formula; symmetry; case; method; result; measured
Hg2Cd3S5; I-4m2; -; r2SCAN+rVV10; volume 25.3 Å³/atom; -
NaTaN2; R-3m; (10-17) surface; r2SCAN+rVV10; surface energy 1.27 J/m2; -
tetragonal K2BaSiTe4; P-42_1c, No. 114; -; r2SCAN+rVV10; formation energy -1.10 eV/atom; -
monoclinic Sc11Ni8Bi11; C2, No. 5; -; r2SCAN+rVV10; bulk modulus 90 GPa; -
MgNb3O6; P-62m; -; r2SCAN; bulk modulus 152 GPa; -
triclinic Ba3Nb2O7(O2); P1, No. 1; -; r2SCAN; formation energy -2.91 eV/atom; -
tetragonal Cu2PtGa(212) surface; P4/mmm, No. 123; -; r2SCAN+rVV10; surface energy 1.73 J/m2; -
tetragonal yttrium oxychloride; P4/nmm, No. 129; -; r2SCAN+rVV10; volume 16.7 Å³/atom; volume = 16.75 Å³/atom (diffraction)